Calculated properties

Compound & Symmetry & Case & Theory & Remark & Result & experimental value \\
\hline
AgAl & P-6m2 & - & EAM (force field) & doubtful: it relaxed to a cell whose proportions differ from the given one's by over 8% & volume 16.9 A^3/atom & AgAl (R-3m): volume 17.18 Å³/atom (diffraction) \\
vacancy-ordered double perovskite cesium hexachlorostannate (110) surface & No. 225 & 11.0-Å-thick slab & HSE06@PBE & - & theoretical direct band gap 4.072 eV & bulk Cs2SnCl6 (vacancy-ordered double perovskite, Fm-3m): band gap 3.9 eV \\
ScAlN2 & P-4m2 & - & PBE & - & static εr 11.3 & - \\
TaWMo2P4 & Cm & neutral P vacancy (next to 3 Mo, 1 Ta and 2 W), 24-atom cell, from the pure elements & PBE & - & energy of formation 3.15 eV & - \\
TiSi3C4 & P3m1 & - & PBEsol & - & directionally averaged hole effective mass (harmonic mean) 0.604 m0; Voigt–Reuss–Hill shear modulus 96.93 GPa; E_VRH 251.0 GPa; elastic stiffness c11 411.3 GPa; elastic stiffness c12 111.1 GPa & - \\
Ga2AlP2As & P3m1 & neutral As vacancy, 24-atom cell & PBE & doubtful: the moment doesn't fit the electron count, so bands are partly filled on this k-mesh & net μ_spin per cell 0.791 μ_B; largest atomic spin magnetic moment 0.073 μ_B & - \\
trigonal HfMoSi2C4 & No. 156 & Fe substituting for Mo, 1 in every 4 substituted & PET-OMat-S (machine-learned potential) & - & ΔE_sub 0.17 eV & - \\
pyrite-type germanium dioxide (001) surface & - & 4.8-Å-thick slab & PBE & - & theoretical direct band gap 1.206 eV & bulk GeO2 (rutile, P42/mnm): optical gap 5.35 eV (direct-allowed transition) \\
GeSb2Se2Te2 & R3m & sheet, 1 layer & rSCAN & - & theoretical band-gap energy 0.81 eV & - \\
GdFeO3-type barium zirconium sulfide (100) surface & - & 10.8-Å-thick slab & AM05 & - & ionization potential 5.59 eV & - \\
tetragonal CsK & No. 123 & - & PBEsol+D3(BJ) & - & volume 80.9 A^3/atom & - \\
hexagonal gallium nitride & - & Mn substituting for Ga, 1 in every 18 substituted & PBE & - & largest atomic spin magnetic moment 3.610 μ_B & - \\
monoclinic TiGeSi (001) surface & No. 15 & 4.3-Å-thick slab & PBEsol & - & E_surf 1.79 J m-2 & - \\
CsRb3H4 & Pm-3m & neutral Cs interstitial, 32-atom cell, from the pure elements & PBEsol & - & energy of formation 1.99 eV & - \\
hexagonal TiMoAlC & No. 187 & neutral Ti vacancy defect, 32-atom simulation cell, with respect to the elemental phases & LDA & - & energy of formation 4.63 eV & - \\
monoclinic Ti6MoWC2N2 & No. 5 & - & PBE & - & theoretical density 6.648 g/cm3; average nearest-neighbor distance ⟨dNN⟩ 2.051 Å; unit-cell parameter a 5.952 Å; b lattice parameter 8.724 Å; lattice constant c 5.958 Å; conventional unit-cell parameter β 91.73 deg & - \\
monoclinic PdTeSe & No. 12 & - & PBE & - & volume 22.8 A^3/atom & - \\
trigonal Si2CGe & No. 156 & neutral C vacancy defect (site 1 of 2), 32-atom simulation cell, with respect to the elemental phases & PET-OMat-S (machine-learned potential) & - & energy of formation 1.66 eV & - \\
MnP-type palladium monogermanide (001) surface & No. 62 & 12.4-Å-thick slab & PBEsol & - & average nearest-neighbor distance ⟨dNN⟩ 2.488 Å; film thickness t from the outermost nuclear positions 11.41 Å; shortest interatomic contact 2.468 Å & - \\
orthorhombic IrPt7 & No. 65 & neutral Ir vacancy defect, platinum-rich, 32 atoms/cell & PBE & doubtful: it includes the strain energy of another functional's geometry & energy of formation 0.58 eV & - \\
C15 LaRu2 & - & Cu substituting for Ru, 1 in every 16 substituted & SevenNet-l3i5 (machine-learned potential) & - & ΔE_sub -0.30 eV & - \\
VTaMoNbO8 & Cmm2 & - & WC & doubtful: it includes the strain energy of another functional's geometry & alloy formation enthalpy from the Cmm2 parent compounds VTa2NbO8 and VMo2NbO8 42.09 meV/atom & - \\
Mn2Sb & P4/nmm & (100) surface, 7.7 Å film & LDA & not the ground state; doubtful: it includes the strain energy of another functional's geometry & E_surf 1.68 J m-2 & - \\
InGaN2 & - & (11-20) thin film, ~8 Å thick, indexed on the ordered crystal's axes, outermost In replaced by Sc & rSCAN & - & ionization potential 4.56 eV & - \\